Computed values

[r2SCAN+rVV10] Mg3CaTe4 (space group R-3m): atomic volume = 27.4 Å³ per atom
[DFT (r2SCAN)] IrBaKH6 (space group P4/nmm): atomic volume = 14.8 Å³ per atom
[DFT (r2SCAN)] HgSrF4 (space group C2/c): atomic volume = 15.5 Å³ per atom
[rev-vdW-DF2] MoTaSn2S4 (space group P-6m2): atomic volume = 20.8 Å³ per atom
[HSE06+D3] KGeF3 (space group P21/m): atomic volume = 17.9 Å³ per atom
[DFT (r2SCAN)] lanthanum oxysulfide (space group Amm2): atomic volume = 21.2 Å³ per atom [measured: La2O2S (P-3m1): volume = 19.70 Å³/atom (diffraction)]
[DFT (r2SCAN)] Zn2Mo3O8 (space group R3m): atomic volume = 11.6 Å³ per atom [measured: Zn2Mo3O8 (P63mc): volume = 11.06 Å³/atom (293 K, diffraction)]
[DFT (r2SCAN)] copper aluminate (space group P-1): atomic volume = 9.7 Å³ per atom [measured: CuAl2O4 (Fd-3m): volume = 9.33 Å³/atom (diffraction)]
[DFT (r2SCAN)] LaMg3NiIn (space group Cmcm): atomic volume = 22.6 Å³ per atom
[r2SCAN+rVV10] Ca5Hg3O4Br8 (space group Pm): atomic volume = 24.7 Å³ per atom
[r2SCAN+rVV10] strontium hydride chloride (space group P4/nmm): atomic volume = 19.2 Å³ per atom [measured: volume = 19.55 Å³/atom (diffraction)]
[DFT (r2SCAN)] SnPdLi2 (space group F-43m): atomic volume = 15.9 Å³ per atom
[r2SCAN+rVV10] sodium antimony disulfide (space group Cc): atomic volume = 24.5 Å³ per atom [measured: NaSbS2 (P-1): volume = 23.95 Å³/atom (diffraction)]
[DFT (r2SCAN)] Y2CaH4O2 (space group P-3m1): atomic volume = 12.5 Å³ per atom
[HSE06+D3] ScSeBr (space group P21/m): atomic volume = 25.3 Å³ per atom
[hybrid DFT (HSE06)] AlSrSiH (space group P3m1): atomic volume = 19.0 Å³ per atom
[r2SCAN+rVV10] SnCaTe2 (space group R-3m): atomic volume = 32.5 Å³ per atom
[DFT (PBEsol)] AuRbH2 (space group P63/mmc): atomic volume = 24.2 Å³ per atom
[DFT (r2SCAN)] AlMg6ScB4 (space group P-6m2): atomic volume = 15.6 Å³ per atom
[DFT (r2SCAN)] NdRh3P (space group P4mm): atomic volume = 17.0 Å³ per atom
[r2SCAN+rVV10] Ca2ThAs2Br2 (space group R-3m): atomic volume = 29.4 Å³ per atom
[DFT (r2SCAN)] sodium tellurate (space group Cmmm): atomic volume = 14.5 Å³ per atom [measured: Na2TeO4 (Pbcn): volume = 13.22 Å³/atom (diffraction)]
[DFT (r2SCAN)] rock-salt sodium bromide (space group Fm-3m): atomic volume = 26.3 Å³ per atom [measured: volume = 26.65 Å³/atom (305 K, diffraction)]
[DFT (r2SCAN)] Cd2(HCO2)3(OH) (space group P1): atomic volume = 11.7 Å³ per atom